With DFT-PBE, we obtain for BLiO4Pb in I-4 (remark: without LO-TO splitting) a highest-frequency Γ mode without LO–TO splitting of 877 1/cm.
Calculations on 1T-titanium diselenide (under biaxial strain of +1% in the (0001) plane) with DFT (LDA) (remark: without LO-TO splitting) yield a highest-frequency Γ mode without LO–TO splitting of 299 1/cm.
With PET-MAD-S 1.6 (machine-learned potential), we obtain for galena (lead(II) sulfide) in Fm-3m (+1.2% shear, axes [001] and [110]) (remark: without LO-TO splitting) a highest-frequency Γ mode without LO–TO splitting of 76 1/cm. In the lab, unstrained PbS (Fm-3m) shows a highest zone-centre phonon of 65 cm⁻¹ (at 300 K).
Calculations on O8Si2SnTi in Cmmm with MACE-MPA-0 (machine-learned potential) (remark: without LO-TO splitting) yield a highest-frequency Γ mode without LO–TO splitting of 850 1/cm.
With PET-OMat-S (machine-learned potential), we obtain for CoRu in Pm-3m (remark: without LO-TO splitting) a highest-frequency Γ mode without LO–TO splitting of 187 1/cm.
With MACE-MPA-0 (machine-learned potential), we obtain for strontium carbide-I (remark: without LO-TO splitting) a highest-frequency Γ mode without LO–TO splitting of 1876 1/cm. Measurements on it find a highest zone-centre phonon of 1847 cm⁻¹ (powder, Raman).
Calculations on C2HfTa in P4/mmm (under 10 GPa) with PET-OMAD-S (machine-learned potential) (remark: without LO-TO splitting) yield a highest-frequency Γ mode without LO–TO splitting of 670 1/cm.
Calculations on PbSSe2TeZn3 in Pm with PET-OMAD-S (machine-learned potential) (remark: without LO-TO splitting) yield a highest-frequency Γ mode without LO–TO splitting of 314 1/cm.
With revPBE+D3, we obtain for RbLuSe2 in R-3m (+2.25% shear strain between [11-20] and [1-100]) (remark: without LO-TO splitting) a highest-frequency Γ mode without LO–TO splitting of 175 1/cm.
With MACE-MPA-0 (machine-learned potential), we obtain for O2PbSr in P4/mmm (remark: without LO-TO splitting) a highest-frequency Γ mode without LO–TO splitting of 225 1/cm.
With DFT-PBE, we obtain for Ba4CdMgSn2 in R-3m (remark: without LO-TO splitting) a highest-frequency Γ mode without LO–TO splitting of 139 1/cm.
With MACE-MPA-0 (machine-learned potential), we obtain for BaSrGa4 in Pmmm (remark: without LO-TO splitting) a highest-frequency Γ mode without LO–TO splitting of 186 1/cm.